Calculations on InAlSe3 (space group R3c) (on the lattice of InAlS3) with HSE06 yield a computed band gap of 2.15 eV.
With r2SCAN, we obtain for orthorhombic Li2GeSe2Te (space group Imm2) a lowest zone-centre optic mode frequency (negative when imaginary) of 57.77 cm^-1, a mean high-frequency relative permittivity of 5.806 and an orientationally averaged refractive index in the long-wavelength limit of 2.410.
With r2SCAN+rVV10, we obtain for triclinic SnC2N2S2 (space group P-1) a lowest zone-centre optic mode frequency (negative when imaginary) of 41.01 cm^-1.
With HSE06, we obtain for trigonal SrGa2Si2 (space group P-3m1) a lowest zone-centre optic mode frequency (negative when imaginary) of 25.28 cm^-1.
Calculations on MgPd2Ag (space group Fm-3m) with PET-OMat-S (machine-learned potential) yield a Voigt–Reuss–Hill shear modulus of 26.27 GPa, an aggregate Young's modulus Y (VRH) of 73.07 GPa, an elastic stiffness constant C11 of 117.4 GPa, an elastic stiffness constant C12 of 108.5 GPa, an elastic stiffness constant C44 of 67.64 GPa and a polycrystalline Poisson's ratio ν (Hill average) of 0.391.
Calculations on tetragonal ordered AlP0.5As0.25Sb0.25 (space group I-42m) with PBEsol yield a hole effective mass m_h* harmonically averaged over directions of 0.266 m0, a Voigt–Reuss–Hill shear modulus of 38.96 GPa, an aggregate Young's modulus Y (VRH) of 99.23 GPa, an elastic stiffness constant C11 of 109.1 GPa and an elastic stiffness constant C12 of 55.44 GPa.
Calculations on orthorhombic ordered BaLaCuS2Te0.5Se0.5 (space group Amm2) with HSE06 yield a cell volume per atom of 28.3 Å3/atom.
With r2SCAN, we obtain for NiAs-type NbS (+1% uniaxial strain along [1-100]) a lowest zone-centre optic mode frequency (negative when imaginary) of 143.4 cm^-1.
With PBEsol, we obtain for rhombohedral IrNiSi4 (space group R-3m) (remark: without LO-TO splitting) an ω_max(Γ) of 385 cm^-1.
Calculations on tetragonal Bi2O2Se (space group I4/mmm) (+4.5% shear strain between [001] and [110]) with AM05 yield a computed band gap of 0.47 eV.
Calculations on cubic TiNbAl4 (space group F-43m) with rev-vdW-DF2 yield a cell volume per atom of 15.8 Å3/atom.
With HSE06, we obtain for orthorhombic ordered CdSe0.6Te0.4 (space group Imm2) (+1.6% biaxial strain in the (010) plane, other dimensions held) a computed minimum direct band gap of 1.252 eV, a strain energy per atom of 5.014 meV per atom and an average in-plane stress (σ_xx + σ_yy)/2 (tensile > 0) of 1.547 GPa. Measurements on CdSe0.6Te0.4 (hexagonal, P63mc) find a band gap of 1.55 eV (film, optical absorption).
With DD-r2SCANH, we obtain for Li2Au2TiS4 (space group I-42m) a computed band gap of 2.10 eV.
With MACE-MPA-0 (machine-learned potential), we obtain for cubic ZrRuFeSn (space group F-43m) (+2.4% uniaxial strain along [110]) a strain energy per atom of 6.498 meV per atom and a uniaxial normal stress (compression negative) of 5.331 GPa.
Calculations on tetragonal HfTa2N (space group P4/nmm) (at 6 GPa) with PBEsol yield a cell volume per atom of 14.5 Å3/atom.
With PET-MAD-S 1.6 (machine-learned potential), we obtain for orthorhombic TaNbWSi6 (space group Fmm2) a cell volume per atom of 14.0 Å3/atom.
Calculations on InGa2Al2As5 (space group I-4m2) (-3% uniaxial strain along [110]) with SevenNet-0 (machine-learned potential) yield a lowest zone-centre optic mode frequency (negative when imaginary) of 48.75 cm^-1.
Calculations on monoclinic V5Ni (space group P2/m) with MEAM (force field) yield a bulk elastic modulus of 177 GPa.
With PBEsol, we obtain for trigonal MgCd2S2Te (space group P3m1) (+1.5% biaxial strain in the (0001) plane) a cell volume per atom of 27.5 Å3/atom.
Calculations on hexagonal Ti4AlO2S (space group P-6m2) with HSE12s yield a computed band gap of 0.00 eV.
Calculations on tetragonal RuNi2Ge3 (space group P4/mmm) with SOGGA yield a D(E) averaged from about 0.4 eV below to about 0.4 eV above E_F of 0.412 states/eV per atom.
With r2SCAN, we obtain for rhombohedral CuSiPS (space group R3m) a computed band gap of 0.36 eV.
With PBEsol, we obtain for orthorhombic ScCuSnS3 (space group Ama2) a cell volume per atom of 18.8 Å3/atom.
With PET-OMat-S (machine-learned potential), we obtain for Mg3VO4 (space group P2/c) (-3.6% biaxial strain in the (100) plane) a lowest zone-centre optic mode frequency (negative when imaginary) of 246.7 cm^-1.
With PBEsol, we obtain for monoclinic ordered NaIn0.5Al0.5SeS (space group C2) an isotropic aggregate V_P of 3.469 km/s, a transverse sound velocity v_t of the polycrystalline aggregate of 1.674 km/s and a Debye temperature (elastic) of 189.7 K.
Calculations on tetragonal RhNiCu (space group P4mm) with HSE06 yield a magnetic moment of 0.71 Bohr magnetons per atom.
Calculations on Re2S2SeTe (space group P3m1) with TM (remark: doubtful: it includes the strain energy of another functional's geometry) yield a formation energy from the elements of -0.12 eV atom⁻¹.
With r2SCAN-L, we obtain for KGeSb (space group P63mc) a hole effective mass m_h* harmonically averaged over directions of 0.314 m0.
Calculations on Sr2RuH6 (space group Fm-3m) with r2SCAN+D3(BJ)-ATM yield a cell volume per atom of 12.0 Å3/atom. In the lab, it shows a volume of 12.19 Å³/atom (diffraction).
Calculations on Mn2AlB2 MAB phase with r2SCAN yield a lowest zone-centre optic mode frequency (negative when imaginary) of 218.9 cm^-1.
Calculations on cubic BeZn3Te4 (space group P-43m) (+3% biaxial strain in the (001) plane) with PBEsol yield a static dielectric constant κ of 11.2.
With PBEsol, we obtain for Li2HfO3 (space group C2/m) a mean high-frequency relative permittivity of 3.873 and an orientationally averaged refractive index in the long-wavelength limit of 1.968.